## Zr4Fe2Pt2Bi3Sb (space group C2)
r2SCAN results
cell volume per atom: 21.1 Å^3/atom

## Nb4SnC2P (space group P-6m2)
HSE06 results
cell volume per atom: 14.6 Å^3/atom

## CdHgZn3Te5 (space group No. 44)
r2SCAN results
cell volume per atom: 31.2 Å^3/atom

## Ba2ScFeO6 (space group No. 225)
r2SCAN-L results
remark: not the ground state
cell volume per atom: 12.8 Å^3/atom

## ZnCd2Al2Te6 (space group No. 1)
SG4 results
cell volume per atom: 31.7 Å^3/atom

## MgPb2Sn2Te5 (space group No. 44)
MACE-MPA-0 (machine-learned potential) results
cell volume per atom: 32.7 Å^3/atom

## Ti4WPd3 (space group No. 123)
HSE06 results
cell volume per atom: 15.6 Å^3/atom

## Rb2ZnGeSe4 (space group No. 121), -3% biaxial strain in the (100) plane
PBEsol results
cell volume per atom: 26.2 Å^3/atom

## Ag2HgSnSe2S2 (space group C2)
r2SCAN results
cell volume per atom: 26.3 Å^3/atom

## BaInSb (space group No. 156)
LDA results
cell volume per atom: 33.6 Å^3/atom

## Ba3In2O6 (space group No. 139), -1% uniaxial strain along [110]
PBEsol results
cell volume per atom: 17.0 Å^3/atom
expt.: unstrained Ba3In2O6 (I4/mmm): volume 17.29 Å³/atom (diffraction)

## TaCr2 (space group No. 141)
PET-OMat-S (machine-learned potential) results
cell volume per atom: 13.9 Å^3/atom
expt.: TaCr2 (P63/mmc): volume 14.11 Å³/atom (diffraction)

## BaSrFe4P2As2 (space group No. 38)
PBEsol results
cell volume per atom: 17.4 Å^3/atom

## PdIn (space group No. 194)
HSE06 results
cell volume per atom: 20.3 Å^3/atom

## Al2C (space group P-3m1)
r2SCAN-L results
cell volume per atom: 12.1 Å^3/atom

## La6InAgZn4 (space group I4/mmm), -1.2% uniaxial strain along [001]
HSE12 results
cell volume per atom: 27.9 Å^3/atom

## LaNbAl4 (space group No. 216)
r2SCANh results
cell volume per atom: 19.0 Å^3/atom

## BaSr3O4 (space group No. 221), at 6 GPa
PBEsol results
cell volume per atom: 16.9 Å^3/atom

## RbHgBiF6 (space group P312)
PBEsol results
cell volume per atom: 21.2 Å^3/atom

## CaGeTe2 (space group No. 166), at 1 GPa
r2SCAN results
cell volume per atom: 29.3 Å^3/atom

## wurtzite ZnO (space group P63mc), -1% uniaxial strain along [1-100]
PBEsol results
cell volume per atom: 11.7 Å^3/atom
expt.: unstrained ZnO (P63mc): volume 11.80 Å³/atom (diffraction)

## Sr3AsSb (space group Pmmn)
r2SCAN results
cell volume per atom: 35.7 Å^3/atom

## zinc-blende beryllium sulfide, -1.5% biaxial strain in the (001) plane
r2SCAN results
cell volume per atom: 14.2 Å^3/atom

## TaVCu6Zn4 (space group No. 139), at 20 GPa
r2SCAN results
cell volume per atom: 11.6 Å^3/atom

## Ga4Se3STe2 (space group No. 8)
PBEsol results
cell volume per atom: 27.4 Å^3/atom

## BaMn2Bi2 (space group No. 139), at 1.5 GPa
BEEF-vdW results
cell volume per atom: 29.1 Å^3/atom

## Sc3InN4 (space group P4/mmm), +1.5% uniaxial strain along [001]
r2SCAN results
cell volume per atom: 11.9 Å^3/atom

## LaAgZnAl2 (space group Imm2)
PBEsol results
cell volume per atom: 20.2 Å^3/atom

## Co2PdAl3 (space group P4/mmm)
mBEEF results
cell volume per atom: 12.1 Å^3/atom

## Zn5Se4Te (space group No. 119), -2% biaxial strain in the (100) plane
Stillinger-Weber (force field) results
cell volume per atom: 23.4 Å^3/atom

## NiAgPb4 (space group P4/mmm)
EAM (force field) results
cell volume per atom: 27.5 Å^3/atom

## Zr2Pd3Ag (space group No. 99)
PBEsol results
cell volume per atom: 17.1 Å^3/atom